1. Ca2YFe3O8 (P4/mmm, tetragonal): PBE+U volume 12 Å³ per atom
2. rocksalt silver chloride, -1.5% uniaxial strain along [001]: r2SCAN density 5.602 g/cm³, mean distance to the nearest neighbour 2.731 Å, shortest distance from Cl to its first shell of neighbours 2.731 Å, longest distance from Cl to its first shell of neighbours 2.789 Å, mean transverse strain 0.588 % [experiment: unstrained AgCl (Fm-3m): density = 5.56 g/cm³ (single crystal, 293 K)]
3. Sc2ZnO4 (Fd-3m): PBE lowest optical phonon at the zone centre (negative if imaginary) 111.6 cm⁻¹
4. As2Te3 (arsenic telluride), atomically thin sheet, -0.75% uniaxial strain along a shortest lattice vector: HSE06 electron affinity 3.9 eV
5. Ti4CdSnC2 (P-6m2): PET-OMAD-S (machine-learned potential) volume 15 Å³ per atom
6. LiInO2 (lithium indium oxide) (I4_1/amd, tetragonal), -3.6% biaxial strain in the (001) plane: PBEsol computed band gap 1.7 eV [experiment: LiInO2 (I41/amd): optical gap = 4.0 eV (from a Tauc plot, at an unstated temperature, by diffuse reflectance, on a powder)]
7. LiFe6Ge4 (R-3m, rhombohedral), +1.5% biaxial strain in the (0001) plane, other dimensions held: PBEsol (remark: doubtful: the average over energy may be far from the value at the Fermi level itself, and can even change the other way) density of states within about 0.4 eV of the Fermi level 0.773 states/eV per atom, spin polarisation near the Fermi level -40.98 %
8. Ba2CaMoO6 (Fm-3m, cubic), -3% biaxial strain in the (001) plane: PBE (remark: without LO-TO splitting) top optical phonon 828 cm⁻¹ [experiment: unstrained Ba2CaMoO6 (Fm-3m): highest zone-centre phonon = 802 cm⁻¹ (powder, Raman)]
9. B1 hafnium nitride: PBEsol (remark: without LO-TO splitting) top optical phonon 511 cm⁻¹
10. K2SeBr6 (Fm-3m), +1% uniaxial strain along [110], other dimensions held: r2SCAN mean distance to the nearest neighbour 2.831 Å, shortest distance from K to its first shell of neighbours 3.709 Å, longest distance from K to its first shell of neighbours 3.747 Å
11. bcc titanium: GFN1-xTB (tight binding) (remark: doubtful: the cell is unstable against strain in DFT) elastic constant C11 107.0 GPa, elastic constant C12 152.6 GPa, elastic constant C44 93.71 GPa
12. SnBi2Te4, atomically thin sheet: HSE06 ionization potential 5.5 eV
13. LuScAl2O6 (I-42m, tetragonal): PBEsol (remark: doubtful) mean distance from the Lu site to its 8 nearest neighbours 2.425 Å
14. Zn7Se2Te5 (R3m, rhombohedral): PET-OMat-S (machine-learned potential) shear modulus (Hill average) 21.46 GPa, Young's modulus (Hill average) 55.48 GPa, elastic constant C11 78.51 GPa, elastic constant C12 30.69 GPa, elastic constant C13 23.67 GPa, elastic constant C33 87.61 GPa
15. InGa2P3 (R3): MACE-MPA-0 (machine-learned potential) energy of formation -0.3 eV per atom
16. ZrTiSi2O8 (P3, trigonal): rigid-ion Morse (force field) volume 20 Å³ per atom